First-principles data

- ZnSn2PbS4 (space group Cm): r²SCAN-L computed smallest direct gap 1.339 eV
- wolframite-type TaGaO4 (space group P2/c), uniaxially strained by +0.5% along [100]: DD-RSH-CAM computed smallest direct gap 6.612 eV
- HfZrS4 (space group P2/m), -2.4% biaxial strain in the (001) plane: vdW-DF-cx computed smallest direct gap 0.878 eV
- Al2GaN3 (space group P4/nmm), biaxially strained by +2.4% in the (110) plane: LAK computed smallest direct gap 3.205 eV; vs experiment: Al2GaN3 (alloy, P63mc): band gap = 4.87 eV (film, optical transmittance and reflectance)
- TaNaK2O8 (space group I-42m): DD-RSH-CAM computed smallest direct gap 8.626 eV
- AlTe (space group R3m): r²SCAN50 computed smallest direct gap 4.609 eV
- Zn5Ca3S7Se (space group P3m1): DD-r²SCANH computed smallest direct gap 3.191 eV
- Ge3Si11 (space group I-4m2): evGW0@PBEsol computed smallest direct gap 0.881 eV
- PdP2O6 (space group Pmna), +3% strain along [100], no Poisson relaxation: HLE17 computed smallest direct gap 1.757 eV
- AgK2Sb (space group Cmcm), -2.25% strain along [100], no Poisson relaxation: B3PW91 computed smallest direct gap 2.373 eV, strain energy per atom 2.222 meV atom⁻¹, uniaxial tensile stress (negative in compression) -0.894 GPa
- HfSe2 (space group R-3m), biaxially strained by +3% in the (0001) plane: r²SCAN+rVV10 computed smallest direct gap 1.808 eV; vs experiment: unstrained HfSe2 (1T, P-3m1): smallest direct gap = 2.02 eV (reflectivity)
- LuGaO3 (space group R32), on the lattice of ScGaO3: DD-RSH-CAM+SOC computed smallest direct gap 7.353 eV